Calculated properties

At the RPBE level, ZrSe2 (space group Fm-3m) shows a mean Fermi velocity of 3.206 10⁵ m/s.
At the vdW-DF-C09 level, BaAg2ZrTe4 (space group Cmm2) (at 2 GPa) shows a volume of 30.0 Å³/atom.
According to MACE-MPA-0 (machine-learned potential), Co₂Cu (space group No. 139) has a formation energy of 0.11 eV/atom.
At the GGA-PBE level, Ge₃Si₃N₈ (space group No. 44) shows a volume of 9.3 Å³/atom.
According to PET-MAD-S 1.6 (machine-learned potential), Sb3GaAs4 (space group P3m1) has a volume of 29.4 Å³/atom.
At the GGA-PBEsol level, GaB₃As₄ (space group No. 25) shows a volume of 15.7 Å³/atom.
At the optB88-vdW level, Ca₂TiMoO₆ (space group No. 225) shows a volume of 12.0 Å³/atom.
At the MACE-MPA-0 (machine-learned potential) level, Fe₃Co₅ (space group No. 25) (+1.5% axial strain in the [001] direction) shows a volume of 11.6 Å³/atom.
According to B3PW91, TlCl (space group No. 221) has a theoretical band gap of 2.98 eV. In experiments on TlCl (Pm-3m), the band gap is 3.22 eV (indirect).
At the GGA-PBEsol level, InAlS₃ (space group No. 161) shows an electron effective mass of 0.14 m_e.
According to GGA-PBE, Mo₂SeTe₃ (space group No. 156) (remark: doubtful: it includes the strain energy of another functional's geometry) has a formation energy of -0.36 eV/atom.
At the SevenNet-l3i5 (machine-learned potential) level, MgNi₂Si (space group No. 194) shows an elastic constant C44 of 51.65 GPa, a Poisson's ratio (Hill average) of 0.286, a longitudinal speed of sound in a polycrystal of 5.952 km/s, a transverse speed of sound in a polycrystal of 3.256 km/s and an elastic Debye temperature of 455.6 K.
At the GGA-PBEsol level, ZrAlFe₄ (space group No. 51) ((110)-layered antiferromagnetic order) shows a volume of 12.5 Å³/atom.
At the PET-OMAD-S (machine-learned potential) level, WMo₅N₆ (space group No. 12) (shear strain of +2.25% between the [100] and [001] directions) shows an energy relative to the unstrained cell of 4.604 meV/atom and a shear stress of 6.591 GPa.
At the GLLB-SC level, W₄STe₇ (space group No. 6) shows an electron effective mass of 0.54 m_e.
At the GGA-PBEsol level, Au₃In₃N₂As₂ (space group No. 99) shows a density of 9.655 g/cm³, a mean distance to the nearest neighbour of 2.337 Å, a lattice constant a of 4.220 Å, a lattice constant c of 10.75 Å and a mean distance from the As site to its first shell of neighbours of 3.299 Å.
At the HSE06@PBE level, BaSnHf2O6 (space group Pmm2) shows a theoretical band gap of 4.21 eV.
According to GGA-PBE, HfZr2TiSe8 (space group P-4m2) has a density of 6.119 g/cm³, a mean distance to the nearest neighbour of 2.665 Å, a lattice constant a of 4.599 Å, a lattice constant c of 13.35 Å and a mean distance from the Se site to its 2 nearest neighbours of 2.665 Å.
At the r²SCAN level, a nanosheet of CdCoBr₄ (biaxial strain ε_∥ = +2%) shows a magnetic moment of 0.50 μB/atom.
At the GGA-PBE level, L21 TmAg₂In shows a density of states within about 0.2 eV of the Fermi level of 3.302 states/eV per atom, a mean Fermi velocity of 1.012 10⁵ m/s, a spin polarisation near the Fermi level of -86.73 % and a largest spin moment on one atom of 1.356 μB.
At the rev-vdW-DF2 level, Sn₂Ge₂SSe₃ (space group No. 6) shows a hole mass (harmonic mean over directions) of 0.322 m_e.
At the GFN1-xTB (tight binding) level, hexagonal-diamond Ge (space group No. 194) (at 4.5 GPa) shows a volume of 23.0 Å³/atom. When Ge (Fd-3m) at ambient pressure is measured, the volume is 22.63 Å³/atom (298 K, diffraction).
According to r²SCAN, PtNiGeSi (space group No. 26) has a density of states within about 0.2 eV of the Fermi level of 0.233 states/eV per atom.
At the r²SCAN level, cubic BaZrO3 (space group Pm-3m) shows a theoretical band gap of 3.71 eV. In the lab, it shows a band gap of 5.1 eV (powder, UV-vis diffuse reflectance).
At the PET-MAD-S 1.6 (machine-learned potential) level, Mo2N (space group I41/amd) shows a volume of 11.9 Å³/atom. As measured, it has a volume of 11.76 Å³/atom (diffraction).
According to PBE+U, GdPt4Ge12 (space group Im-3) has a largest spin moment on one atom of 6.920 μB.
According to PBE+D3(BJ), Zr₂S₃Se (space group No. 164) (lattice fixed to that of Mo₂S₃Se) has a density of states within about 0.4 eV of the Fermi level of 0.546 states/eV per atom.
At the WC level, Sc₃LaN (space group No. 221) shows a lowest optical phonon at the zone centre (negative if imaginary) of 119.5 cm⁻¹.
At the rSCAN level, BaSnCO (space group P3m1) shows a volume of 20.6 Å³/atom.
At the GGA-PBE level, InAlGa₂O₆ (space group No. 146) (under uniaxial strain of +3% in the [1-100] direction, other dimensions fixed) shows an electron effective mass of 0.21 m_e.
According to GGA-PBEsol, Sr4ZrTi3O12 (space group Pmmm) has a theoretical smallest direct gap of 2.113 eV.
According to AM05, calcite-type VBO₃ ((0001)-layered antiferromagnetic order) has a largest spin moment on one atom of 1.799 μB.